{"compound": "Ta3W2", "space_group": "I4/mmm", "method": "LDA", "density of states within about 0.2 eV of the Fermi level [states/eV per atom]": 0.874}
{"compound": "RuIr4", "space_group": "R-3m", "method": "PBEsol", "theoretical band gap [eV]": 0.00}
{"compound": "Sc2Au2CdCu", "space_group": "I4/mmm", "method": "PBEsol", "elastic constant C33 [GPa]": 212.9, "elastic constant C44 [GPa]": 56.06, "Poisson's ratio (Hill average)": 0.327, "longitudinal speed of sound in a polycrystal [km/s]": 4.133, "transverse speed of sound in a polycrystal [km/s]": 2.096, "elastic Debye temperature [K]": 269.0}
{"compound": "Cd3Mg3Se5Te", "space_group": "P3m1", "method": "PET-MAD-S 1.6 (machine-learned potential)", "bulk modulus [GPa]": 46}
{"compound": "InGa5BN7", "space_group": "R3m", "method": "PET-OMAD-S (machine-learned potential)", "formation energy [eV per atom]": -0.41}
{"compound": "stannite Cu2HgSnSe4", "space_group": "I-42m", "system": "+1.5% [110] uniaxial strain", "method": "SevenNet-l3i5+D3(BJ) (machine-learned potential)", "lowest optical phonon at the zone centre (negative if imaginary) [cm⁻¹]": 28.93}
{"compound": "CuRh3Al4", "space_group": "Im-3m", "method": "PET-OMat-S (machine-learned potential)", "remark": "doubtful: the cell and its end members may not have kept one structure", "energy of mixing from RhAl and CuAl in the Pm-3m structure [meV/atom]": 4.294}
{"compound": "Ga2Al2N3P", "space_group": "Cmm2", "method": "PBEsol", "formation energy [eV per atom]": -0.69}
{"compound": "Cu2CdTiS2Se2", "space_group": "Fmm2", "method": "HSE06", "theoretical band gap [eV]": 1.51}
{"compound": "AgBS2", "space_group": "C2/c", "system": "-1% biaxial strain in the (001) plane", "method": "HSE06+D3", "theoretical smallest direct gap [eV]": 3.048, "energy relative to the unstrained cell [meV/atom]": 1.219, "mean in-plane stress, positive in tension [GPa]": -0.913}
{"compound": "Hg3GeO4", "space_group": "P1", "method": "r2SCAN+D3(BJ)", "volume [Å³ per atom]": 17.4}
{"compound": "AgInSe2", "space_group": "P-4m2", "system": "using the AgGaSe2 cell parameters", "method": "r2SCAN", "mean distance to the nearest neighbour [Å]": 2.533, "mean distance from the In site to its 4 nearest neighbours [Å]": 2.530}
{"compound": "In2SbP", "space_group": "P-4m2", "method": "r2SCAN", "volume [Å³ per atom]": 30.2}
{"compound": "AgAl4", "space_group": "R-3m", "system": "-2% [11-20] uniaxial strain", "method": "PBEsol", "volume [Å³ per atom]": 16.1}
{"compound": "NbAgCo3Ni", "space_group": "R3m", "system": "(0001)-plane biaxial strain: +1.5%, cell clamped out of plane", "method": "PBEsol", "remark": "without LO-TO splitting", "highest zone-center phonon [cm⁻¹]": 372}
{"compound": "In2Ga5N7", "space_group": "R3m", "method": "LDA", "remark": "doubtful: it includes the strain energy of another functional's geometry", "formation energy [eV per atom]": -0.73}
{"compound": "Cu2HgGeS2Se2", "space_group": "C2", "method": "LDA", "formation energy [eV per atom]": -0.33}
{"compound": "SrAg2Se2", "space_group": "P-3m1", "method": "vdW-DF2", "volume [Å³ per atom]": 27.8}
{"compound": "BiInO3", "space_group": "Pna21", "system": "+2.4% biaxial strain in the (001) plane", "expt.": "unstrained BiInO3 (Pna21): volume 13.99 Å³/atom (diffraction)", "method": "r2SCAN+D4", "volume [Å³ per atom]": 14.2}
{"compound": "SrAg2SiSe4", "space_group": "I-42m", "method": "r2SCAN+rVV10", "volume [Å³ per atom]": 24.6}
{"compound": "Zn3Cd2In2S8", "space_group": "F222", "system": "(001)-plane biaxial strain: -3.6%, cell clamped out of plane", "method": "PBEsol", "energy relative to the unstrained cell [meV/atom]": 23.37, "mean in-plane stress, positive in tension [GPa]": -4.998}
{"compound": "Al3P2Sb", "space_group": "I-4m2", "system": "-1% biaxial strain in the (001) plane", "method": "r2SCAN", "strain normal to the (001) plane [%]": 0.976}
{"compound": "RbScSnBr6", "space_group": "P312", "method": "PBEsol", "elastic constant C33 [GPa]": 9.20, "elastic constant C44 [GPa]": 5.28, "Poisson's ratio (Hill average)": 0.356, "longitudinal speed of sound in a polycrystal [km/s]": 2.156, "transverse speed of sound in a polycrystal [km/s]": 1.021, "elastic Debye temperature [K]": 102.1}
{"compound": "LiO", "space_group": "P42/mmc", "system": "using the AgO cell parameters", "method": "BLYP", "resistivity times mean free path, ρλ (in the basal plane) [10⁻¹⁶ Ω m²]": 14.18, "resistivity times mean free path, ρλ (along c) [10⁻¹⁶ Ω m²]": 6.290}
{"compound": "montroydite (HgO)", "space_group": "Pnma", "system": "+2% biaxial strain in the (001) plane, other dimensions held", "method": "HISS", "theoretical smallest direct gap [eV]": 3.696}
{"compound": "CsKH4N2", "space_group": "Pm", "method": "r2SCAN", "remark": "doubtful", "hole mass (harmonic mean over directions) [m_e]": 1.931}
{"compound": "Al2SSe2", "space_group": "Imm2", "method": "DD-PBE0", "theoretical smallest direct gap [eV]": 3.653}
{"compound": "TiTa2V3N6", "space_group": "P3m1", "method": "PBEsol+DMFT", "theoretical band gap [eV]": 0.00}
{"compound": "LaTiGaGe2", "space_group": "I-4m2", "method": "PBEsol", "remark": "doubtful: the average over energy may be far from the value at the Fermi level itself, and can even change the other way", "density of states within about 0.2 eV of the Fermi level [states/eV per atom]": 0.718}
{"compound": "Sn3S5Se", "space_group": "R3", "method": "HSE06", "theoretical band gap [eV]": 2.11}
{"compound": "K3Li3P2", "space_group": "R-3m", "method": "LC-ωPBE+SOC", "theoretical smallest direct gap [eV]": 6.411}
{"compound": "LaYCu2", "space_group": "Fm-3m", "method": "PET-OMat-S (machine-learned potential)", "shear modulus (Hill average) [GPa]": 21.53, "Young's modulus (Hill average) [GPa]": 57.73, "elastic constant C11 [GPa]": 91.00, "elastic constant C12 [GPa]": 45.19, "elastic constant C44 [GPa]": 20.65, "Poisson's ratio (Hill average)": 0.341}